Ti2Ru3Al (space group Cmmm) by DFT (PBEsol) -> dimensionless electron–phonon coupling λel-ph 0.286, electron MFP at room temperature 11.81 nm
L12-ordered Cu3Ag by HSE06 hybrid DFT -> K0 115 GPa
GaY2ScN4 (space group Cm) by HSE06 hybrid DFT (remark: without LO-TO splitting) -> maximum zone-center phonon frequency (no LO-TO splitting) 627 cm^-1
ordered Sc0.25In0.25Ga0.5N (space group C2/m) by TPSS -> theoretical minimum direct band gap 1.915 eV
Y3PdZn3Si2 (space group P-62m) by PET-OMat-S (machine-learned potential) -> elastic modulus C44 67.70 GPa, Poisson's ratio νH in the Hill approximation 0.255, longitudinal sound velocity vl (polycrystalline) 5.011 km/s, vt (polycrystal) 2.873 km/s, Debye characteristic temperature from elastic data 353.6 K
B2 VRu, biaxially strained by -3% in the (111) plane by rSCAN -> theoretical bandgap energy 0.00 eV; vs experimental value: unstrained VRu (CsCl type, Pm-3m): band gap = 0 eV (a metal, no gap)
Hf3PtS3Se5 (space group P3m1) by r²SCAN+rVV10 (remark: without LO-TO splitting) -> maximum zone-center phonon frequency (no LO-TO splitting) 320 cm^-1
Sc2RuNi (space group P4/mmm) by DFT (PBEsol) -> lowest zone-center optical phonon frequency (negative if imaginary) 143.7 cm^-1, phonon-induced electrical resistivity parallel to the basal plane at room temperature 8.494 micro-ohm cm, ρph(300 K) along c 4.594 micro-ohm cm, dimensionless electron–phonon coupling λel-ph 0.112, electron MFP at room temperature 25.64 nm
wolframite-type NiMoO4, biaxially strained by +1% in the (010) plane by HSE12s (remark: not the ground state) -> theoretical bandgap energy 3.82 eV; vs experimental value: unstrained NiMoO4 (P2/c): band gap = 1.7 eV (polycrystal, 295 K, optical reflectance edge)
CsRbSrTe2O8 (space group R3m) by SevenNet-l3i5 (machine-learned potential) (remark: without LO-TO splitting) -> maximum zone-center phonon frequency (no LO-TO splitting) 809 cm^-1
Nb2Pt (space group I4/mcm) by DFT (PBEsol) -> E_form -0.40 eV/atom
ordered Cs0.5K0.5PO2 (space group C2) by DFT-LDA -> me* 1.08 m₀
MnP-type NiGe, under biaxial strain of -3% in the (001) plane, other dimensions fixed by DFT-LDA -> DOS within ~0.2 eV of EF 0.321 states/eV per atom
Ti5In (space group P-62m), biaxially strained by +1% in the (0001) plane by DFT (PBEsol) -> average volume per atom 17.5 Å3/atom
ordered Ba0.5Sr0.5ICl (space group R3m) by rev-vdW-DF2 -> me* 0.31 m₀
Nowotny–Juza LiZnP, biaxially strained by -2% in the (111) plane by DFT (PBEsol) (remark: without LO-TO splitting) -> maximum zone-center phonon frequency (no LO-TO splitting) 402 cm^-1; vs experimental value: unstrained LiZnP (F-43m): highest zone-centre phonon = 363 cm⁻¹ (Raman scattering)
SrZn2SiAs (space group I4mm) by r²SCAN+rVV10 -> average volume per atom 20.0 Å3/atom
Ti3C2Ta (space group P63/mmc) by HSE06 hybrid DFT -> E_form -0.71 eV/atom
Zr6GaSi (space group Pm-3) by HSE06 hybrid DFT -> DOS within ~0.2 eV of EF 1.071 states/eV per atom
TaWSe3S (space group Pm), biaxially strained by -1.5% in the (001) plane by r²SCAN+D3(BJ) -> lowest zone-center optical phonon frequency (negative if imaginary) 42.09 cm^-1
LiIrSe2 (space group R-3m), biaxially strained by +1.5% in the (11-20) plane by DFT (PBEsol) (remark: without LO-TO splitting) -> maximum zone-center phonon frequency (no LO-TO splitting) 215 cm^-1
beta-NbNO by r²SCAN+D3(BJ) -> average volume per atom 10.6 Å3/atom; vs experimental value: volume = 10.65 Å³/atom (diffraction)
Ti3ReNi2 (space group P4/mmm) by r2SCAN meta-GGA (remark: without LO-TO splitting) -> maximum zone-center phonon frequency (no LO-TO splitting) 313 cm^-1
Rh2Al3 (space group P-3m1) by r2SCAN meta-GGA -> lowest zone-center optical phonon frequency (negative if imaginary) 170.1 cm^-1